[r2SCAN+rVV10] ordered In0.25Ga0.5Al0.25Sb [Cm, monoclinic]: hole eff. mass (directional harmonic avg.) = 0.088 mₑ
[PET-OMAD-S (machine-learned potential)] ordered Cd0.2Zn0.8S [R3m, rhombohedral]: single-crystal elastic constant C44 = 24.93 GPa, polycrystalline Poisson's ratio ν (Hill average) = 0.320, polycrystalline longitudinal sound velocity = 5.015 km/s, v_t (polycrystal) = 2.578 km/s, elastic Debye temperature θ_D = 315.4 K
[HLE17] InGaAl4P6 [P3m1]: CBM effective mass = 0.22 mₑ
[r2SCAN] AlW2Ta2 [I4/mmm, tetragonal], on the lattice of Ta2W2Cu: D(E) averaged from about 0.2 eV below to about 0.2 eV above E_F = 0.781 states/eV per atom
[r2SCAN] Cu2BeSiS4 [I-42m, tetragonal]: lattice parameter along the a axis = 5.006 Å, unit-cell edge length c = 10.60 Å, D_calc = 3.658 g/cm³, nearest-neighbor distance averaged over all atoms = 2.181 Å, shortest Si–neighbor distance in the first coordination shell = 2.158 Å, longest center-to-vertex distance in the Si coordination polyhedron = 2.158 Å
[TPSS] InAl4Sb5 [I-4] (remark: doubtful: it includes the strain energy of another functional's geometry): formation energy per atom = -0.12 eV per atom
[r2SCAN] alpha-tin(II) sulfide (remark: without LO-TO splitting): maximum zone-center phonon frequency (no LO-TO splitting) = 295 cm-1
[PBEsol] zinc metasilicate [Pm-3m, cubic] (remark: without LO-TO splitting): maximum zone-center phonon frequency (no LO-TO splitting) = 836 cm-1
[PET-OMAD-S (machine-learned potential)] BiMgBaBr [R-3m, rhombohedral]: min. optical phonon freq. at Γ (imag. as negative) = 35.67 cm-1
[HISS] alpha′-InAg3, +1% uniaxial strain along [111], other dimensions held: calculated band gap = 0.00 eV
[mBEEF] AlPt2Mg [P4/mmm, tetragonal]: D(E) averaged from about 0.2 eV below to about 0.2 eV above E_F = 0.254 states/eV per atom, average band velocity magnitude at E_F = 7.837 10⁵ m/s
[TPSSh] InAgSeTe [I2_12_12_1, orthorhombic]: calculated band gap = 0.76 eV
[MACE-MPA-0 (machine-learned potential)] CoRhTa [P6_3/mmc, hexagonal]: min. optical phonon freq. at Γ (imag. as negative) = 82.53 cm-1
[r2SCAN+SOC] YSc2S3 [P-3m1]: D(E) averaged from about 0.2 eV below to about 0.2 eV above E_F = 0.484 states/eV per atom
[HSE06+D3(BJ)] PbCu2Cl6 [R3, rhombohedral]: atomic volume = 23.3 Å³/atom
[r2SCAN+D3(BJ)-ATM+SOC] Mo6B3C [Amm2], -1.5% biaxial strain in the (001) plane: atomic volume = 11.1 Å³/atom
[r2SCAN] Mo3S3Se2Te [Cm], +1.5% biaxial strain in the (001) plane: calculated minimum direct energy gap = 1.298 eV
[HISS] ordered Cd0.5Zn0.5Se [P6_3mc, hexagonal], on the lattice of HgZnSe2: calculated band gap = 2.07 eV [experiment: unstrained Cd0.5Zn0.5Se (alloy, F-43m): band gap = 2.1 eV (experimental value quoted from Adachi's 2009 compilation)]
[PET-OMAD-S (machine-learned potential)] BiAl2Ti8Sb [P-1, triclinic]: formation energy per atom = -0.31 eV per atom
[r2SCAN+D3(BJ)-ATM] CdSrH2O2F2 [Pm, monoclinic] (remark: without LO-TO splitting): maximum zone-center phonon frequency (no LO-TO splitting) = 3594 cm-1
[r2SCAN] MnIrCaSi2 [I-4m2, tetragonal]: D(E) averaged from about 0.2 eV below to about 0.2 eV above E_F = 0.283 states/eV per atom, spin polarization around the Fermi energy = 11.28 %, largest atomic spin magnetic moment = 3.035 μB
[r2SCAN] ordered In2S0.5Se0.5 [C2/m, monoclinic], -1% biaxial strain in the (001) plane (remark: without LO-TO splitting): maximum zone-center phonon frequency (no LO-TO splitting) = 170 cm-1
[PBEsol] wurtzite zinc(II) selenide [P6_3mc, hexagonal], -0.5% uniaxial strain along [11-20] (remark: doubtful): mean high-frequency relative permittivity = 7.240, long-wavelength index of refraction (isotropic average) = 2.691 [experiment: unstrained ZnSe (F-43m): electronic permittivity = 5.7; unstrained ZnSe (cubic, F-43m): refractive index = 2.6 (single crystal, at 633 nm)]
[PET-MAD-S 1.6 (machine-learned potential)] GaSc3AlN5 [P1]: arithmetic mean of the Voigt and Reuss shear moduli = 57.09 GPa, Young's modulus (Voigt–Reuss–Hill average) = 153.0 GPa, highest Γ-point phonon frequency of the simulation cell = 670.8 cm-1, mixing energy relative to GaAl4N5 and GaSc4N5 in the I-4 structure = 28.14 meV/atom, polycrystalline Poisson's ratio ν (Hill average) = 0.340, polycrystalline longitudinal sound velocity = 7.801 km/s